Simulation summary

cubic CaSiO3 perovskite [Pm-3m]
functional: LDA
volume per atom: 9 A^3/atom
measured: CaSiO3 (P-1): volume = 12.18 Å³/atom (diffraction)

SrPdH6 [R-3m]
functional: MACE-MPA-0 (machine-learned potential)
volume per atom: 10 A^3/atom

Hf2Pt3 [I4/mmm]
functional: r2SCAN
volume per atom: 18 A^3/atom

Zr2Zn3In [Pmm2]
functional: LDA
volume per atom: 17 A^3/atom

2H-WSe2 [P63/mmc]
functional: PET-OMat-S+D3(BJ) (machine-learned potential)
volume per atom: 20 A^3/atom
measured: volume = 20.26 Å³/atom (diffraction)

Zr4TiZn [P4/mmm]
functional: PET-OMat-S (machine-learned potential)
volume per atom: 21 A^3/atom

SnSiS4 [I-4]
functional: LDA
volume per atom: 23 A^3/atom

TiSn3Se8 [P2/m], +3.6% strain applied along the [100] axis
functional: rVV10
volume per atom: 26 A^3/atom

LaCu4In [F-43m]
functional: PBEsol
volume per atom: 16 A^3/atom

AuGeAs2 [C2/m]
functional: MACE-MPA-0 (machine-learned potential)
volume per atom: 21 A^3/atom

Ta2Nb2VN5 [P3m1]
functional: PBEsol
volume per atom: 10 A^3/atom

GaAl3Sb4 [Pmm2]
functional: LDA
volume per atom: 28 A^3/atom

V5RhZn2 [P-4m2]
functional: MACE-MPA-0 (machine-learned potential)
volume per atom: 13 A^3/atom

V2MoAl [Ama2]
functional: optPBE-vdW
volume per atom: 14 A^3/atom

WRu3 [Pmmn]
functional: PBEsol
volume per atom: 14 A^3/atom

AlIn3NP3 [Cm]
functional: optPBE-vdW
volume per atom: 22 A^3/atom

CH5NO2 [Pc], pressure: 4 GPa
functional: LDA
volume per atom: 7 A^3/atom

sodium peroxide [P-62m]
functional: PET-OMAD-S (machine-learned potential)
volume per atom: 12 A^3/atom
measured: volume = 12.48 Å³/atom (diffraction)

La2Ni3Ge [P-6m2], +1% isotropic strain within the (0001) plane
functional: LDA
volume per atom: 19 A^3/atom

ZnCdO2 [I-42d], pressure: 12 GPa
functional: PBEsol
volume per atom: 12 A^3/atom

Cd3ZnSTe3 [Amm2]
functional: r²SCAN+SOC
volume per atom: 31 A^3/atom

NbTiVSi6 [Fmm2]
functional: r2SCAN
volume per atom: 14 A^3/atom

CoNiCu10 [C2/m]
functional: PBEsol
volume per atom: 11 A^3/atom

Rb4PdPtH4 [Cmmm]
functional: r²SCAN+SOC
volume per atom: 23 A^3/atom